## scandium tantalum nitride (ScTa₃N₄) (#194)
r²SCAN results
total magnetic moment per atom: 0.0 μB per atom

## lanthanum titanium vanadium oxide (La₂TiVO₆) (#148)
r²SCAN results
average volume per atom: 12 Å3/atom

## HfNI (Pmmn)
r²SCAN+rVV10 results
incompressibility: 44 GPa

## KOsO₃F₃ (#146)
r²SCAN+rVV10 results
crystallographic density D_x: 4.91 g/cm^3
formation energy with respect to competing phases: -51 meV/atom
cohesion energy: 4.46 eV atom⁻¹

## TlMnSe2 (P63/mmc), double counting: fixed, kelvin: 600
PBEsol+DMFT at 600 K with a fixed double counting, paramagnetic results
charge gap of the paramagnetic DMFT solution: 0.0 eV
largest long-lived local moment along one axis in paramagnetic DMFT: 4.0 Bohr magnetons
largest DMFT instantaneous local moment m_inst along the spin quantisation axis: 4.09 Bohr magnetons

## beryllium fluoride (BeF₂) (#217)
r²SCAN results
incompressibility: 8 GPa
experiment: BeF2 (amorphous): bulk modulus = 19 GPa (adiabatic)

## sodium barium iodide (NaBaI₃) (#63)
HSE06 results
computed min. direct gap: 4.51 eV

## Rb2Au2P2Se6 (C2/m)
HSE06 results
computed min. direct gap: 1.92 eV
experiment: band gap = 1.95 eV (powder, 295 K, diffuse reflectance absorption edge)